{"compound": "ferroelectric LiNbO3", "space_group": "R3c", "system": "+3% biaxial strain in the (0001) plane, other dimensions held", "method": "PET-MAD-S 1.6 (machine-learned potential)", "remark": "without LO-TO splitting", "highest-frequency Γ mode without LO–TO splitting [cm^-1]": 847, "measured": "unstrained LiNbO3 (R-3): highest zone-centre phonon = 738 cm⁻¹ (powder, Raman scattering)"}
{"compound": "Mn2NCl", "space_group": "P3m1", "system": "spins ferromagnetic", "method": "GGA-PBEsol", "a [Å]": 3.137, "lattice parameter c [Å]": 5.864, "mass density [g/cm3]": 5.294, "nearest-neighbor distance averaged over all atoms [Å]": 1.947}
{"compound": "InCu2ScO4", "space_group": "C2/m", "system": "+3.6% biaxial strain parallel to (100)", "method": "PBE+U", "V/N [Å³/atom]": 15}
{"compound": "SnZrS4", "system": "two-dimensional crystal, uniaxial strain ε_yy = +1.5%, y in-plane and ⊥ shortest lattice vector", "method": "GGA-PBEsol", "a [Å]": 3.621, "b-axis lattice constant [Å]": 6.473, "nearest-neighbor distance averaged over all atoms [Å]": 2.545, "separation of the outermost nuclei along the surface normal [Å]": 2.908, "shortest Zr nearest-neighbour distance [Å]": 2.543, "maximum first-shell bond length around zirconium [Å]": 2.624}
{"compound": "ZnCd2Te3", "space_group": "P3m1", "method": "DFT-LDA", "incompressibility [GPa]": 48}
{"compound": "PbRbI2Br", "space_group": "Pmmm", "system": "initial symmetry P21/m", "method": "r²SCAN", "remark": "doubtful: it includes the strain energy of another functional's geometry", "E_f [eV/atom]": -1.3}
{"compound": "In2GaAlAs4", "space_group": "Pmm2", "system": "-2.4% biaxial strain in the (100) plane", "method": "GGA-PBE", "hole effective mass (harmonic mean over directions) [m0]": 0.094}
{"compound": "HfMg4SiO8", "space_group": "F-43m", "method": "r²SCAN", "E_f [eV/atom]": -3.1}
{"compound": "GaInAg2S4", "space_group": "I-4", "system": "+3.6% shear, axes [001] and [100]", "method": "HSE06@PBE", "calculated E_g [eV]": 1.6}
{"compound": "ordered Ga0.5Al0.5P", "space_group": "P3m1", "method": "GFN1-xTB (tight binding)", "V/N [Å³/atom]": 22}
{"compound": "Li2RhAl", "space_group": "F-43m", "system": "+3.6% uniaxial strain along [110]", "method": "GGA-PBEsol", "V/N [Å³/atom]": 13, "measured": "unstrained Li2RhAl (F-43m): volume = 13.57 Å³/atom (diffraction)"}
{"compound": "CoNi", "space_group": "Imma", "method": "EAM (force field)", "V/N [Å³/atom]": 12}
{"compound": "InS", "space_group": "Pnnm", "method": "HSE06@PBE", "calculated E_g [eV]": 2.2, "measured": "band gap = 2.07 eV (β, orthorhombic, indirect)"}
{"compound": "tetragonal WSi2", "space_group": "I4/mmm", "system": "-0.75% strain applied along the [100] axis", "method": "GGA-PBEsol", "near-Fermi-level density of states (DOS, window half-width ≈ 0.2 eV) [states/eV per atom]": 0.091}
{"compound": "AlGaIn2O6", "space_group": "Cm", "method": "MACE-MPA-0+D3(BJ) (machine-learned potential)", "lowest q = 0 optical phonon frequency ν_opt (minus sign if imaginary) [cm^-1]": 59.58}
{"compound": "cubic perovskite AgMgF3", "space_group": "Pm-3m", "system": "on the lattice of NaMgF3", "method": "GGA-PBEsol", "nearest-neighbor distance averaged over all atoms [Å]": 2.117, "avg. NN distance at the Ag site (12 neighbors) [Å]": 2.765}
{"compound": "VN", "space_group": "P6_3/mmc", "system": "+0.5% biaxial strain parallel to (0001)", "method": "GGA-PBEsol", "lowest q = 0 optical phonon frequency ν_opt (minus sign if imaginary) [cm^-1]": 251.9}
{"compound": "NbSeTe", "space_group": "P6_3mc", "method": "PBE+D3(BJ)", "lowest q = 0 optical phonon frequency ν_opt (minus sign if imaginary) [cm^-1]": 19.72}
{"compound": "ZrGeSi2O8", "space_group": "C2/m", "system": "pressure: 2 GPa", "method": "r²SCAN", "a [Å]": 8.745, "b-axis lattice constant [Å]": 5.797, "lattice parameter c [Å]": 4.413, "mass density [g/cm3]": 5.168, "nearest-neighbor distance averaged over all atoms [Å]": 1.819, "shortest O nearest-neighbour distance [Å]": 1.754}
{"compound": "Ni6CoMn", "space_group": "P4/mmm", "method": "GGA-PBEsol", "magnetic moment [μB per atom]": 1.1}
{"compound": "Fe9CoPt2", "space_group": "P2/m", "method": "r²SCAN", "near-Fermi-level density of states (DOS, window half-width ≈ 0.4 eV) [states/eV per atom]": 0.512, "spin polarization near E_F [%]": -50.22, "highest spin magnetic moment among all atomic sites [μB]": 3.032}
{"compound": "lonsdaleite (C)", "space_group": "P6_3/mmc", "method": "GGA-PBEsol", "arithmetic mean of the Voigt and Reuss shear moduli [GPa]": 532.8, "VRH Young's modulus [GPa]": 1147, "elastic tensor component C11 [GPa]": 1217, "elastic tensor component C12 [GPa]": 108.0, "elastic tensor component C13 [GPa]": 19.05, "measured": "C (diamond, Fd-3m): shear modulus = 511.1 GPa (single crystal, unrelaxed, resolved on {111}<110> slip system, from measured elastic constants), Young's modulus = 1000 GPa (298 K)"}
{"compound": "MnFeAl2", "space_group": "P4/mmm", "method": "GGA-PBEsol", "V/N [Å³/atom]": 12}
{"compound": "La3BaAs3S", "space_group": "P-6m2", "method": "MACE-MPA-0 (machine-learned potential)", "E_f [eV/atom]": -1.5}